PBEsol+D3(BJ) predicts that indium monoarsenide (InAs) (P4/mmm, tetragonal) has a volume of 22.0 Å³/atom. In the lab, InAs (F-43m) shows a volume of 27.79 Å³/atom (diffraction).
DFT (LDA) gives Mn3Fe3Zr2N2 (P-4m2) a volume of 10.8 Å³/atom.
DFT (PBEsol) gives Ir2NiSi6 (I4/mmm) a volume of 14.5 Å³/atom.
DFT (PBEsol) predicts that GaAlAs2 (Pmc21) has a volume of 23.0 Å³/atom.
PET-OMat-S (machine-learned potential) gives W₂Ni (Fm3̄m, cubic) a volume of 16.0 Å³/atom.
DFT (PBEsol) predicts that MgGa₂GeN₄ (Pmm2, orthorhombic) (biaxially strained by +2% in the (001) plane) has a volume of 11.8 Å³/atom.
MACE-MPA-0 (machine-learned potential) predicts that CuGaW₂O₈ (P2, monoclinic) has a volume of 11.4 Å³/atom.
RPBE gives InGaPAs (R3m, rhombohedral) (biaxially strained by +1.5% in the (0001) plane) a volume of 26.5 Å³/atom.
PET-MAD-S 1.6 (machine-learned potential) gives PtPd₃Si₄ (Pm, monoclinic) a volume of 14.8 Å³/atom.
DFT (r2SCAN) gives Ca₂IrO₄ (Cmce, orthorhombic) a volume of 12.7 Å³/atom. As measured, Ca2IrO4 (P-62m) has a volume of 11.70 Å³/atom (diffraction).
DFT (PBEsol) predicts that ruthenium monoarsenide (RuAs) (P6₃/mmc, hexagonal) has a volume of 15.6 Å³/atom.
DFT (PBE) gives β-MoSi2 (P6222) a volume of 13.5 Å³/atom. Experiment gives MoSi2 (I4/mmm) a volume of 13.42 Å³/atom (diffraction).
WC gives Ga₃As₂Sb (P3m1, trigonal) a volume of 24.9 Å³/atom.
MACE-MPA-0 (machine-learned potential) gives HfNb₅N₆ (P6̄m2, hexagonal) (under uniaxial strain of +2.4% in the [112̄0] direction) a volume of 11.1 Å³/atom.
DFT (r2SCAN) predicts that BaSrCa₂Ti₄O₁₂ (I4/mmm, tetragonal) (biaxially strained by +2% in the (001) plane) has a volume of 12.2 Å³/atom.
AM05 predicts that NaCaLaCl₆ (P312, trigonal) has a volume of 28.2 Å³/atom.
DFT (LDA) gives TiMoSi2 (Pmmm) a volume of 13.8 Å³/atom.
DFT (LDA) predicts that GeBiSb₃S₇ (P3m1, trigonal) has a volume of 22.4 Å³/atom.
DFT (r2SCAN) gives cubic Laves phase ZrMo₂ (under uniaxial strain of +1.6% in the [110] direction) a volume of 18.4 Å³/atom. Experiment gives unstrained ZrMo2 (Fd-3m) a volume of 18.36 Å³/atom (diffraction).
PET-OMAD-S (machine-learned potential) predicts that HfNb2N3 (P-3m1) has a volume of 10.8 Å³/atom.
PET-OMAD-S (machine-learned potential) predicts that Cd₄Se₂STe (Pmm2, orthorhombic) (under uniaxial strain of -1.5% in the [100] direction) has a volume of 28.5 Å³/atom.
MACE-MPA-0 (machine-learned potential) gives VNbO4 (Cmmm) a volume of 11.6 Å³/atom.
SevenNet-l3i5 (machine-learned potential) predicts that NbIr (Pmma, orthorhombic) has a volume of 16.3 Å³/atom. As measured, NbIr (P4/mmm) has a volume of 15.66 Å³/atom (diffraction).
SevenNet-0 (machine-learned potential) gives SnHfO₂S (P4/mmm, tetragonal) a volume of 17.1 Å³/atom.
DFT (LDA) gives MoMn (Cmmm, orthorhombic) (under uniaxial strain of +1% in the [100] direction) a volume of 12.8 Å³/atom.
EAM (force field) predicts that gold (Au) (Fm3̄m, cubic) (under uniaxial strain of -0.8% in the [001] direction) has a volume of 16.8 Å³/atom. In experiments on unstrained Au (Fm-3m), the volume is 16.96 Å³/atom (diffraction).
DFT (PBE) predicts that SnGe6SeTe6 (Cm) has a volume of 28.2 Å³/atom.
PET-MAD-S 1.6 (machine-learned potential) predicts that ScB₃N₄ (Cm, monoclinic) has a volume of 8.5 Å³/atom.
SevenNet-0 (machine-learned potential) predicts that MgHgO₂ (Pmn2₁, orthorhombic) has a volume of 15.0 Å³/atom.
MS2 gives Sr₂CrN₃ (P1̄, triclinic) (pressurized to 3 GPa) a volume of 15.1 Å³/atom. Measurements on Sr2CrN3 (P-1) at ambient pressure find a volume of 15.60 Å³/atom (173 K, diffraction).
PET-OMAD-S (machine-learned potential) predicts that MgZnHf₂O₆ (R3, rhombohedral) (pressurized to 6 GPa) has a volume of 11.0 Å³/atom.
DFT (PBEsol) predicts that Ge₂SbAuTe₅ (P3m1, trigonal) has a volume of 26.4 Å³/atom.